First-principles data

We ran DFT (PBEsol) on Pb3SF4 (space group P2/m) and found that its volume is 19 Å³ per atom.
When Zn3CdPdPr (space group R3m) is calculated with r2SCAN meta-GGA, the volume is 18 Å³ per atom.
When RaBaCu4As4 (space group Cmmm) is calculated with r2SCAN meta-GGA, the volume is 21 Å³ per atom.
We ran r2SCAN meta-GGA on sodium hexafluorophosphate (space group Fm-3m) and found that its volume is 15 Å³ per atom. In experiments on it, the volume is 13.79 Å³/atom (diffraction).